## CrSi in P2₁3, #198, biaxial ε∥ = +1.5%, (110) plane
vdW-DF results
calculated bandgap: 0.0 eV
measured: unstrained CrSi (P213): band gap = 0 eV (metallic, no gap)

## TiHfP in P6̄2m, #189, -0.5% strain applied along the [112̄0] axis
r²SCAN results
calculated bandgap: 0.0 eV

## FeSn4 in P4/mcc, +0.5% biaxial strain in the (001) plane
PBEsol results
calculated bandgap: 0.0 eV

## scheelite-type CaMoO4 in I41/a, at 6 GPa
BLYP results
calculated bandgap: 3.4 eV
measured: CaMoO4 (tetragonal scheelite, I41/a) at ambient pressure: band gap = 3.79 eV (powder, UV-vis diffuse reflectance)

## InNiF6 in R-3, spins alternating (0001) planes
r²SCAN results
calculated bandgap: 0.0 eV

## ZnCdS₂ in P3m1, #156
r²SCAN results
calculated bandgap: 1.8 eV

## Zn₇Ta in Fm3̄m, #225, -1.5% strain applied along the [111] axis
HSEsol results
calculated bandgap: 0.0 eV

## In3Al2BP6 in P3m1
HSE06 results
calculated bandgap: 0.6 eV

## Al₂Ga₄N₅P in Cm, #8
r2SCAN0 results
calculated bandgap: 2.0 eV

## V₃Ca₂O₈ in C2/m, #12, biaxial ε∥ = -0.75%, (001) plane
HSE06 results
calculated bandgap: 2.4 eV

## Nb₂S₂SeTe in Pm, #6
HSE12s results
calculated bandgap: 0.0 eV

## TiMo3Se2Te6 in P3m1, -0.5% biaxial strain in the (0001) plane
r²SCAN results
calculated bandgap: 0.0 eV

## Ti₂CrTe₄ in C2/m, #12, parallel spin alignment
HSE06 results
calculated bandgap: 0.0 eV

## W₃TiCN₃ in P3m1, #156
LDA results
calculated bandgap: 0.0 eV

## Ag₃Ru₄W in I4/mmm, #139
r2SCAN+rVV10 results
calculated bandgap: 0.0 eV

## Al₂PtCo in P2₁, #4, +1.5% strain applied along the [100] axis
mBEEF results
calculated bandgap: 0.0 eV